First-principles data

When wurtzite ZnS in P63mc, #186 is calculated with DFT-PBEsol, the hole mass (harmonic mean over directions) is 0.426 m_e. When it is measured, the hole mass is 0.49 m_e (in the basal plane, top).
When zinc-blende SiGe (under biaxial strain of +0.5% in the (001) plane) is calculated with GLLB-SC, the hole mass (harmonic mean over directions) is 0.165 m_e.
We ran optB88-vdW on Al3P2N in Cmc21, #36 and found that its hole mass (harmonic mean over directions) is 0.641 m_e.
When AlB3N4 in Cm, #8 is calculated with GLLB-SC, the hole mass (harmonic mean over directions) is 1.283 m_e.